Task: estimate the DFT-PBEsol result for Sc2Al3SiGe [P-1] (ordered, space group P-1, 100% unlike pairs).
Answer: DOS within ~0.4 eV of E_F 0.305 states/eV per atom and E − E(Cm ordering) 0.639 meV atom⁻¹

Task: estimate the rev-vdW-DF2 result for VW3S4Te4 [Pm].
Answer: DOS within ~0.4 eV of E_F 0.331 states/eV per atom

Task: estimate the DFT (LDA) result for CaPd4O8 [R-3m] ((0001)-plane biaxial strain: -1.5%) (remark: doubtful: the average over energy may be far from the value at the Fermi level itself, and can even change the other way).
Answer: DOS within ~0.4 eV of E_F 0.791 states/eV per atom

Task: estimate the r2SCAN+rVV10 result for Mg5Co6Al [Immm].
Answer: DOS within ~0.4 eV of E_F 0.547 states/eV per atom, spin polarisation of the electronic states near the Fermi level -37.99 % and max. atomic spin moment m_s 1.629 Bohr magnetons

Q: What does DFT-PBEsol give for Cu4Co8Sn3Si [R-3m] (remark: doubtful: the average over energy may be far from the value at the Fermi level itself, and can even change the other way)?
A: The DOS within ~0.4 eV of E_F is 1.080 states/eV per atom.

Q: What does DFT-HSE06 give for TiNb2AlC2 [P6_3/mmc] ([1-100], [0001] shear strain component = +3.38%)?
A: The DOS within ~0.4 eV of E_F is 0.228 states/eV per atom.

Task: estimate the DFT-r2SCAN result for PuGe2 [C2/c].
Answer: DOS within ~0.4 eV of E_F 1.005 states/eV per atom and max. atomic spin moment m_s 5.080 Bohr magnetons

Q: What does DFT-HSE06 give for diiron boride [I4/mcm] (parallel spins)?
A: The DOS within ~0.4 eV of E_F is 0.255 states/eV per atom, the spin polarisation of the electronic states near the Fermi level is -23.47 % and the max. atomic spin moment m_s is 2.666 Bohr magnetons.
Experimentally, Fe2B (tetragonal CuAl2-type, I4/mcm) has an ordered moment of 1.9 μB (for Fe).

Q: What does TM give for Fe2InSi [P4/mmm] (opposite spins on successive (110) layers)?
A: The DOS within ~0.4 eV of E_F is 1.130 states/eV per atom, the max. atomic spin moment m_s is 0.022 Bohr magnetons and the energy relative to the ferromagnetically initialized state is 13.49 meV per Fe atom.

Task: estimate the PBEsol+SOC result for UPt4B [P6/mmm] ((11-20)-plane biaxial strain: +0.5%).
Answer: DOS within ~0.4 eV of E_F 1.215 states/eV per atom, max. atomic spin moment m_s 1.759 Bohr magnetons and maximum absolute m_orb over all atomic sites 3.054 Bohr magnetons

Q: What does SCAN+rVV10 give for Hf3TiC2S2 [P-3m1]?
A: The DOS within ~0.4 eV of E_F is 0.213 states/eV per atom.

Q: What does v2-sregTM give for Cu2SiSe3 [Cm] (Cm order)?
A: The DOS within ~0.4 eV of E_F is 0.275 states/eV per atom.

Task: estimate the r2SCAN-L result for Nb6W5Ni [Immm].
Answer: DOS within ~0.4 eV of E_F 0.761 states/eV per atom

Q: What does DFT-r2SCAN give for MgScRhPt [P-42m]?
A: The DOS within ~0.4 eV of E_F is 0.344 states/eV per atom.

Q: What does r2SCAN+D3(BJ) give for Ag12Bi3Sn [P4/mmm]?
A: The DOS within ~0.4 eV of E_F is 0.294 states/eV per atom.

Q: What does TM give for CoPd4 [I4/m] (non-spin-polarized)?
A: The DOS within ~0.4 eV of E_F is 1.955 states/eV per atom.

Q: What does DFT-r2SCAN give for ordered NbSe0.5S0.5 [Cm] ((001)-plane biaxial strain: +2%)?
A: The DOS within ~0.4 eV of E_F is 0.642 states/eV per atom, the strain energy per atom is 12.77 meV atom⁻¹ and the mean biaxial stress (tension positive) is 6.165 GPa.

Task: estimate the DFT-HSE06 result for Ag8In3Sn [R3m] (+3% strain along the [0001] axis, no transverse cell relaxation).
Answer: DOS within ~0.4 eV of E_F 0.317 states/eV per atom, strain energy per atom 5.459 meV atom⁻¹ and uniaxial stress (+ tensile, − compressive) 2.838 GPa

Task: estimate the DFT-HSE06 result for Ti2FeIr2PdZnGa [I2_12_12_1] ([100] axis strained uniaxially by -1.2%).
Answer: DOS within ~0.4 eV of E_F 0.313 states/eV per atom, spin polarisation of the electronic states near the Fermi level 13.42 % and max. atomic spin moment m_s 2.617 Bohr magnetons

Task: estimate the BEEF-vdW result for IrIn2BiO8 [Cmmm] (+1.6% biaxial strain in the (001) plane, other dimensions held).
Answer: DOS within ~0.4 eV of E_F 0.211 states/eV per atom, spin polarisation of the electronic states near the Fermi level 19.74 % and max. atomic spin moment m_s 1.001 Bohr magnetons

Task: estimate the DFT (LDA) result for Ti8CoIr [P21/m] (+1.5% shear strain between [001] and [100]).
Answer: DOS within ~0.4 eV of E_F 1.323 states/eV per atom

Task: estimate the SG4 result for NbPt3 [P21/m] (at 5 GPa).
Answer: DOS within ~0.4 eV of E_F 0.512 states/eV per atom

Q: What does DFT-r2SCAN give for Sn2Ge2Pb3 [R3m]?
A: The DOS within ~0.4 eV of E_F is 0.196 states/eV per atom.

Q: What does r2SCAN+rVV10 give for MnRh2Al4 [P4/mmm]?
A: The DOS within ~0.4 eV of E_F is 0.368 states/eV per atom and the max. atomic spin moment m_s is 3.251 Bohr magnetons.